compound, space group, system, method, remark, result, observed
cubic hafnium pyrovanadate, Pa-3, "Zr-for-vanadium substitution (Zr(V)), 1/8 substitution", r2SCAN, -, net spin moment of the cell 1 μB; largest spin moment on one atom 0.127 μB, -
tetragonal AlAsIn2Sb2 (100), I-4m2, 6.6 Å thin film, MS-B86bl, doubtful: it includes the strain energy of another functional's geometry, surface energy 0.5 J/m², -
orthorhombic Ca2MgSe3 (100), Immm, 6.1 Å thin film, r2SCAN, -, ionization potential 4.3 eV, -
monoclinic Ag2RhSr4, C2/m, -, PBEsol, -, calculated band gap 0.0 eV, -
VOF, P41212, "(100) surface, 9.2 Å film", r2SCAN+D3(BJ), -, surface energy 1.3 J/m², -
tetragonal BaGeP2 (110), I-42d, 15.2 Å thin film, PET-OMAD-S (machine-learned potential), -, surface energy 0.5 J/m², -
tetragonal MoRh2Zr3, P4/mmm, "neutral vacancy on the Rh sublattice (V(Rh)), 24 atoms per supercell", r2SCAN, -, mean outward shift of the defect site's first shell of neighbours -0.018 Å; largest shift of a host atom 0.077 Å, -
monoclinic FeAsO4, P21/c, "(010) surface, 12.2 Å film", vdW-DF, not the ground state, ionization potential 6.7 eV, -
tetragonal Cr4V5 (110), I4/mmm, 6.1 Å thin film, mBEEF, doubtful: it includes the strain energy of another functional's geometry, surface energy 3.0 J/m², -
tetragonal Ag2AuS4V (100), I-42m, 8.3 Å thin film, PBEsol, -, mean distance to the nearest neighbour 2.257 Å; distance between the film's outermost nuclei 8.533 Å; shortest distance between two atoms 2.105 Å, -
cubic indium germanate, -, "Cu-for-Ge substitution (Cu(Ge)), 1/8 substitution", HSE06, doubtful, calculated widest gap near the Fermi level 1.339 eV, undoped In2Ge2O7 (C2/m): band gap 4.43 eV
orthorhombic Ca2SnO4 (calcium orthostannate), Pbam, "(100) surface, 11.5 Å thin film", HSE06, -, mean distance to the nearest neighbour 2.124 Å; distance between the film's outermost nuclei 10.84 Å; shortest distance between two atoms 1.961 Å, -
rhombohedral GaMn, R-3m, "Pb-for-Ga substitution (Pb(Ga)) (site 2 of 3), 1/13 substitution", r2SCAN, -, density of states within about 0.4 eV of the Fermi level 0.582 states/eV per atom; spin polarisation near the Fermi level -34.39 %; largest spin moment on one atom 3.484 μB, -
orthorhombic ordered Ge1.5Si1.5C, Pmm2, -, HSE06, -, calculated band gap 0.5 eV, -
Fr3Bi, Fm-3m, "Te substituting for Bi, 1 in 8", r2SCAN, -, substitution energy -1.1 eV, -
tetragonal ordered Cs0.5Rb0.5BaAs0.5Sb0.5, P4mm, -, PET-OMat-S (machine-learned potential), -, volume 50 Å³ per atom, -
trigonal H6K2NaRh, P-3m1, "neutral vacancy on the K sublattice (V(K)), 30-atom cell, μ_i = μ_i(pure element)", SevenNet-l3i5 (machine-learned potential), -, defect formation energy 1.2 eV, -
SrIrPdGa2, P4/nmm, "(100) surface, 6.5 Å film", LDA, -, work function 3.7 eV, -
trigonal Hf3S10TaZr, P3m1, "neutral vacancy on the S sublattice (V(S)) (site 4 of 10), 45 atoms per supercell", mTASK, -, density of states within about 0.4 eV of the Fermi level 0.160 states/eV per atom, -
Ag2SiTe3, P21/c, "(010) surface, 3.6 Å film", WC, doubtful: it includes the strain energy of another functional's geometry, surface energy 0.3 J/m², -
SrYCuS3, P21/m, "neutral S vacancy (next to 2 Sr and 3 Y), 36-atom cell", r2SCAN, -, net spin moment of the cell 0.000 μB; largest spin moment on one atom 0.000 μB, -
rhombohedral Al2As2Ca, R-3m, "neutral As-on-Al antisite (As(Al)), 65 atoms per supercell", r2SCAN, -, mean outward shift of the defect site's first shell of neighbours 0.108 Å; largest shift of a host atom 0.175 Å, -
tetragonal AgMgRbTe2, I-4m2, -, PBEsol, -, elastic constant C33 35.82 GPa; elastic constant C44 7.98 GPa; Poisson's ratio (Hill average) 0.298; longitudinal speed of sound in a polycrystal 2.717 km/s; transverse speed of sound in a polycrystal 1.458 km/s; elastic Debye temperature 154.7 K, -
tetragonal ordered Ta0.75Nb0.25Mo, P4/mmm, "vanadium-for-Nb substitution, 1/4 substitution", HSE06, -, substitution energy 0.3 eV, -
"monoclinic Fe3S4 (iron(II,III) sulfide)", C2/m, -, HSE06, -, net moment 0.6 μB per atom, "Fe3S4 (Fd-3m): net moment 0.534 μB/atom (at 5 K, from the saturation magnetisation, on a powder of microcrystals)"
SrAuAg, P-6m2, "(11-20) surface, 11.8 Å film", r2SCAN, -, surface energy 0.8 J/m², -
MgZnGa4O8, C2/m, "neutral Mg-on-Ga antisite (4-fold site), 28-atom cell", HSE06, -, calculated widest gap near the Fermi level 2.942 eV; calculated gap between filled and empty levels 0.650 eV; net spin moment of the cell 1 μB; largest spin moment on one atom 0.275 μB, "undoped Zn0.5Mg0.5Ga2O4 (alloy, spinel, Fd-3m): optical gap 4.75 eV (single crystal, 298 K, direct, from α² extrapolation, optical absorption)"
tetragonal InLaMg2Si (100), I4mm, 4.4 Å thin film, r2SCAN, -, mean distance to the nearest neighbour 2.750 Å; distance between the film's outermost nuclei 2.986 Å; shortest distance between two atoms 2.656 Å, -
A15 GeV3, Pm-3n, "Cr-for-Ge substitution (Cr(Ge)), doped with 12.5% chromium", r2SCAN+SOC, -, density of states within about 0.4 eV of the Fermi level 1.098 states/eV per atom, -
MoZnInF6, P312, "(11-20) surface, 11.0 Å film", HSE12s, -, electron affinity 2.9 eV, -
tetragonal CeSi2 (cerium disilicide), I41/amd, "Al-for-Si substitution (Al(Si)), 1/20 substitution", HSE06, doubtful: it includes the strain energy of another functional's geometry, substitution energy 0.1 eV, -
tetragonal AgSe2Y (100), P-421m, 9.9 Å thin film, r2SCAN+rVV10, -, calculated smallest direct gap 1.864 eV, -